1. GeH (space group I213): r²SCAN density 3.67 g/cm³, energy above competing phases 118 meV/atom, cohesive energy 2.99 eV/atom
2. rock-salt NiH, double counting: fixed, kelvin: 600: PBEsol+DMFT at 600 K with a fixed double counting magnetic ions' share of the states at the poorer edge of the gap by DMFT, taken as 0 if there is no gap or a wide band sets it 0.0 %
3. cubic perovskite SrCoO3 (space group Pm-3m): r²SCAN volume 11.0 Å³ per atom [expt.: volume = 11.23 Å³/atom (diffraction)]
4. Na$_{2}$Fe$_{5}$O$_{8}$ (space group P2/m, No. 10): r²SCAN volume 10.5 Å³ per atom